Within PET-OMat-S (machine-learned potential), niobium iron antimonide (NbFeSb) in F-43m is found to have a lowest optical phonon at the zone centre (negative if imaginary) of 204.8 cm⁻¹.
Within GGA-PBEsol, MoTiN2 in P-3m1 is found to have a lowest optical phonon at the zone centre (negative if imaginary) of 233.6 cm⁻¹.
Al2NiAg in R3m was studied in EAM (force field) (remark: doubtful: it relaxed to a cell whose proportions differ from the given one's by over 8%), where its lowest optical phonon at the zone centre (negative if imaginary) equals 73.43 cm⁻¹.
Within GGA-PBEsol, Zr3MoN4 in Cmmm is found to have a lowest optical phonon at the zone centre (negative if imaginary) of -41.57 cm⁻¹.
tungsten digermanide (WGe2) in I4/mmm ((100) biaxial strain, ε = +1%) was studied in CHGNet 0.3.0 (machine-learned potential), where its lowest optical phonon at the zone centre (negative if imaginary) equals -55.72 cm⁻¹.
YH3O3 in P63 was studied in GGA-PBEsol, where its lowest optical phonon at the zone centre (negative if imaginary) equals 149.7 cm⁻¹, its mean electronic relative permittivity equals 3.474, its long-wavelength refractive index (mean over directions) equals 1.864 and its birefringence (extraordinary less ordinary index) equals 0.064.
Al2Ni3Ti3 in Pm was studied in PET-OMat-S (machine-learned potential), where its lowest optical phonon at the zone centre (negative if imaginary) equals 69.01 cm⁻¹.
Within LDA, BiSbSTe2 in R3m is found to have a lowest optical phonon at the zone centre (negative if imaginary) of 45.14 cm⁻¹.
CdSn4STe4 in R3m was studied in SevenNet-0 (machine-learned potential), where its lowest optical phonon at the zone centre (negative if imaginary) equals -75.03 cm⁻¹.
Within GGA-PBEsol, ZnMgPI in P3m1 (under biaxial strain of +1.6% in the (0001) plane, other dimensions fixed) is found to have a lowest optical phonon at the zone centre (negative if imaginary) of 58.69 cm⁻¹.
Within PBE+D3(BJ), ZrZnI6 in R3 is found to have a lowest optical phonon at the zone centre (negative if imaginary) of 30.99 cm⁻¹.
Within PET-OMat-S (machine-learned potential), Ag2EuKAs2 in P-3m1 is found to have a lowest optical phonon at the zone centre (negative if imaginary) of 59.63 cm⁻¹.
InGa5P6 in Cm (+3% biaxial strain in the (001) plane) was studied in GGA-PBE, where its lowest optical phonon at the zone centre (negative if imaginary) equals 62.21 cm⁻¹.
4H-silicon carbide ((0001) biaxial strain, ε = +1%) was studied in GGA-PBEsol, where its lowest optical phonon at the zone centre (negative if imaginary) equals 188.7 cm⁻¹ and its mean electronic relative permittivity equals 7.253. Experiment gives unstrained SiC (4-layer polytype, P63mc) an electronic permittivity of 6.78 (along c, fit to measured refractive indices).
Within SevenNet-0+D3(BJ) (machine-learned potential), MgSiNSb in P3m1 (+2% uniaxial strain along [0001], other dimensions held) (remark: doubtful: it relaxed to a cell whose proportions differ from the given one's by over 8%) is found to have a lowest optical phonon at the zone centre (negative if imaginary) of 92.70 cm⁻¹.
Within PET-OMat-S (machine-learned potential), Sn3Si7 in R3m ((0001) biaxial strain, ε = -2.4%) is found to have a lowest optical phonon at the zone centre (negative if imaginary) of 44.43 cm⁻¹.
SnMg3O4 in Cmmm was studied in MACE-MPA-0 (machine-learned potential), where its lowest optical phonon at the zone centre (negative if imaginary) equals -92.64 cm⁻¹.
Within GGA-PBEsol, wurtzite InN in P63mc (+3.6% shear strain between [0001] and [1-100]) is found to have a lowest optical phonon at the zone centre (negative if imaginary) of 83.39 cm⁻¹.
PbSnBa2O6 in Fm-3m was studied in PET-MAD-S 1.6+D3(BJ) (machine-learned potential), where its lowest optical phonon at the zone centre (negative if imaginary) equals -91.51 cm⁻¹.
Within GGA-PBEsol, PbF2 in Fm-3m is found to have a lowest optical phonon at the zone centre (negative if imaginary) of 104.5 cm⁻¹.
Within r²SCAN, calcium lanthanum sulfide (CaLa2S4) in I-42d is found to have a lowest optical phonon at the zone centre (negative if imaginary) of 80.86 cm⁻¹, a mean electronic relative permittivity of 6.635, a long-wavelength refractive index (mean over directions) of 2.576 and a birefringence (extraordinary less ordinary index) of 0.015. As measured, CaLa2S4 (I-43d) has a refractive index of 2.6 (single crystal, long-wavelength electronic limit n_inf, extrapolated).
W2TeO9 in P-3m1 was studied in MACE-MPA-0 (machine-learned potential), where its lowest optical phonon at the zone centre (negative if imaginary) equals 72.56 cm⁻¹.
cubic rubidium calcium fluoride was studied in PET-OMat-S (machine-learned potential), where its lowest optical phonon at the zone centre (negative if imaginary) equals 65.92 cm⁻¹.
orthorhombic barium titanium oxide ((100) biaxial strain, ε = -2.4%) was studied in revPBE, where its lowest optical phonon at the zone centre (negative if imaginary) equals -189.8 cm⁻¹.